DFT results

ordered Hf0.5Ti0.5O2 [Pc, monoclinic]
functional: PBE
E_f: -3.29 eV/atom
lab value: HfTiO4 (orthorhombic alpha-PbO2 type, disordered, Pbcn): formation enthalpy = -2034 kJ/mol (powder, 298 K, oxide-melt solution calorimetry with tabulated oxide enthalpies)

BiSbTe3 [R3m, rhombohedral]
functional: PBE+D3(BJ)
unit-cell parameter a: 4.329 Å
c-axis length: 30.10 Å
density: 7.278 g/cm3
avg. NN distance r_NN: 3.062 Å
average spacing between adjacent layers: 10.03 Å

ordered Mg0.2Zn0.8O [Cm, monoclinic], neutral vacancy on the zinc sublattice (site 3 of 4), 30-atom cell, chemical potentials of the pure elements
functional: MACE-MPA-0 (machine-learned potential)
ΔE_f: 4.48 eV

ScInGa2O6 [P-3m1, trigonal], (10-10) face, film thickness 5.7 Å
functional: PBE
remark: doubtful: it includes the strain energy of another functional's geometry
γ_surf: 0.82 J m-2

ordered SnS1.5Te0.5 [Ima2, orthorhombic], substitutional bismuth impurity at the tin site (next to 4 S and 2 Te), with 25% bismuth
functional: PBEsol
unit-cell parameter a: 7.490 Å
lattice parameter b: 11.20 Å
c-axis length: 7.425 Å
average bond length at the dopant site (6 nearest neighbors): 2.874 Å
relative change in volume per atom: 3.075 %

Ca3H2I4 [I4/mmm], (100) surface, 4.5 Å film
functional: PBEsol
γ_surf: 0.23 J m-2

Ta3VZr4C4N4 [P3m1, trigonal]
functional: PBE
remark: doubtful
largest on-site spin moment: 0.012 μ_B

ordered Sn0.5Ge0.5 [Imm2, orthorhombic], (010) face, 7.2-Å-thick slab passivated with hydrogen
functional: PBE
valence band maximum below the vacuum level: 4.55 eV

MgZnCd4O6 [Cm, monoclinic]
functional: SevenNet-0 (machine-learned potential)
arithmetic mean of the Voigt and Reuss shear moduli: 25.21 GPa
E_Hill: 69.85 GPa
maximum zone-centre vibrational frequency of the computational cell: 498.8 1/cm
mixing enthalpy with respect to P31m MgZn5O6 and P31m MgCd5O6: -3.309 meV atom⁻¹

B4PN3 [P-43m], neutral P-on-N antisite, 64-atom cell
functional: PBE
calculated maximum gap around the Fermi energy: 1.465 eV
calculated occupied-unoccupied gap: 1.465 eV

TlGaTi2S6 [Pmm2, orthorhombic]
functional: PBEsol
remark: doubtful
c-axis length: 5.497 Å

rhombohedral graphite (carbon) [R-3m, rhombohedral], neutral carbon self-interstitial, 32-atom cell, chemical potentials of the pure elements
functional: MACE-MPA-0 (machine-learned potential)
remark: doubtful: it includes the strain energy of another functional's geometry
ΔE_f: 5.61 eV

Ge7Si3 [Cm], P substituting for Si (next to 3 Ge and 1 Si), 1 in 9
functional: LAK
remark: doubtful: it includes the strain energy of another functional's geometry
ΔE_sub: 0.81 eV

TaPbS2 [P6_3/mmc, hexagonal]
functional: MACE-MPA-0 (machine-learned potential)
E_f: -0.89 eV/atom

strontium disilicide [P-3m1, trigonal], (11-20) face, film thickness 9.9 Å
functional: PBE
remark: doubtful: it includes the strain energy of another functional's geometry
γ_surf: 0.55 J m-2

molysite (ferric chloride) [R-3, rhombohedral], freestanding sheet, 2-layer
functional: HSE06
remark: not the ground state
largest on-site spin moment: 4.122 μ_B